At the PBE level, the (11-20) surface plane of ScCuS2 in P3m1 (t_film = 9.4 Å) shows a computed bandgap of 1.1 eV. In experiments on bulk ScCuS2 (P3m1), the band gap is 2.05 eV (powder, diffuse reflection spectroscopy).